Formula	Space group	System	Functional	Remark	Result	measured
ordered In0.125Al0.875As0.875Sb0.125	#8	-	PBEsol+D3(BJ)	-	calculated widest gap near the Fermi level 1.082 eV; calculated gap between filled and empty levels 1.082 eV	-
InGaS3	#169	substitutional Ru impurity at the In site (Ru_{In}), on 1 of 6 sublattice sites	r2SCAN	doubtful: the moment doesn't fit the electron count, so bands are partly filled on this k-mesh	calculated widest gap near the Fermi level 0.399 eV; calculated gap between filled and empty levels 0.000 eV	undoped InGaS3 (P61): band gap 2.73 eV (imaging spectroscopic ellipsometry)
Mg2Zn4S5Se	#8	neutral Zn on the Mg site (Zn_{Mg}) (site 2 of 2), cell size N_atoms = 36	HSE06	-	calculated widest gap near the Fermi level 3.179 eV; calculated gap between filled and empty levels 3.179 eV	-
ScBi2SbSe6	-	substitutional P impurity at the Se site (P_{Se}) (site 2 of 6) in a sheet, on 1 of 24 sublattice sites	HISS	-	calculated widest gap near the Fermi level 1.156 eV; largest spin moment on one atom 0.223 μB	-
Ba3Y4O9	#146	substitutional La impurity at the Ba site (La_{Ba}) (site 3 of 3), doped with 16.7% lanthanum	HSE06	-	calculated widest gap near the Fermi level 3.699 eV; calculated gap between filled and empty levels 1.089 eV; net spin moment of the cell 1 μB; largest spin moment on one atom 0.080 μB	undoped Ba3Y4O9 (R3): band gap 5.59 eV (powder, diffuse reflectance)
Sc3In2AlN6	#10	substitutional Pb impurity at the In site (Pb_{In}), on 1 of 4 sublattice sites	HSE06	-	calculated widest gap near the Fermi level 0.271 eV; calculated gap between filled and empty levels 0.000 eV	-
wolframite-type ScNbO4	P2/c	Hf substituting for Nb, 1 in 4	r2SCAN+rVV10	-	calculated widest gap near the Fermi level 3.843 eV; calculated gap between filled and empty levels 0.000 eV	undoped ScNbO4 (monoclinic wolframite-type, P2/c): band gap 4.8 eV (powder, UV-vis diffuse reflectance)
LiNbO3-type LiTaO3	-	substitutional Cd impurity at the Li site (Cd_{Li}), on 1 of 8 sublattice sites	HSE06	-	calculated widest gap near the Fermi level 4.809 eV; calculated gap between filled and empty levels 0.000 eV	undoped LiTaO3 (R3c): band gap 4.7 eV